DFT results

[r2SCAN meta-GGA] Ni2FeGe (P4/mmm): magnetization M = 0.0 μB/atom
[HSE06 hybrid DFT] I-Cu2MoS4 (I-42m): calculated E_g = 1.9 eV
[r2SCAN meta-GGA] BaAgO3 (Pm-3m): V/N = 14 Å³/atom
[r2SCAN+rVV10, for the best-conducting or the mean polarisation] ZrSn2 (Fddd): energy ħω_pl of the lowest plasma resonance (highest-conductivity or mean polarisation) = 15.58 eV
[r2SCAN+rVV10] LiPH2 (Imm2): magnetization M = 0.0 μB/atom
[r2SCAN+D4] PtSe2 (P2_1/c): heat of formation = -0.3 eV atom⁻¹
[r2SCAN meta-GGA] NaMnP (P4/nmm): hole effective mass in the heaviest direction = 19.2 m_0, energy separation between the highest and second-highest valence bands at the VBM k-point = 0.00 eV, closest approach in energy of the next band to the lowest conduction band in the vicinity of the CBM = 0.00 eV, minimum energy spacing between the highest and second-highest valence bands near the band edge = 0.00 eV
[r2SCAN+rVV10] Na2TlSbS3 (P2_13): D_calc = 4.52 g/cm^3, E_hull (compound itself excluded from the hull) = -7 meV per atom, E_coh per atom = 3.23 eV atom⁻¹
[HSE06 hybrid DFT] ThNF (P4/nmm): calculated E_g = 4.0 eV [experimental value: ThNF (R-3m): band gap = 3.0 eV (approximate experimental value)]
[r2SCAN meta-GGA] MnFeO4 (Cmmm) (remark: the magnetic order is undecided): largest atomic magnetic moment = 2.46 μ_B, magnetisation μ_0M = 0.22 T, magnitude of the spin polarisation of the Fermi-level density of states = 93 %, energy advantage of parallel spin alignment over the best alternative arrangement = -144 meV per magnetic atom
[HSE06 hybrid DFT] KHoTi2O6 (C2/m) (remark: 4f levels left out): calculated E_g = 3.7 eV
[DFT (PBEsol)] RbCaIrH6 (F-43m): heat of formation = -0.5 eV atom⁻¹
[HSE06 hybrid DFT] Tl2ICl (Fm-3m): calculated E_g = 2.2 eV
[r2SCAN meta-GGA] Li2PdAs2 (I41/amd): V/N = 16 Å³/atom
[HSE06+D3] TlGaNH (P3m1): V/N = 15 Å³/atom
[r2SCAN+rVV10] PbI2 (Fd-3m): heat of formation = -0.7 eV atom⁻¹ [experimental value: PbI2 (P-3m1): formation enthalpy = -175.5 kJ/mol (standard enthalpy quoted from a thermochemical table)]
[r2SCAN with spin-orbit coupling] SnTe (Cmcm): E_inv (r2SCAN, negative for inverted bands) = 1.27 eV
[r2SCAN meta-GGA] La2Ni2I (C2/m): magnetization M = 0.0 μB/atom
[r2SCAN meta-GGA] LaYCF (R-3m): heat of formation = -1.7 eV atom⁻¹
[r2SCAN meta-GGA] Li8Hg (P-31m): calculated E_g = 0.0 eV
[HSE06 hybrid DFT] SrZnO2 (I-42d): calculated E_g = 3.6 eV [experimental value: SrZnO2 (Pnma): band gap = 3.95 eV (nanostructure, optical absorption edge)]
[r2SCAN meta-GGA] pyrite-type GeO2: static dielectric constant ε_0 = 18 [experimental value: GeO2 (P42/mnm): static permittivity = 14.5 (single crystal, in the basal plane, infrared reflectance)]
[r2SCAN+D4] Hg2SCN (P-1): magnetization M = 0.0 μB/atom
[r2SCAN+rVV10] K2CuSb (Cmcm): V/N = 32 Å³/atom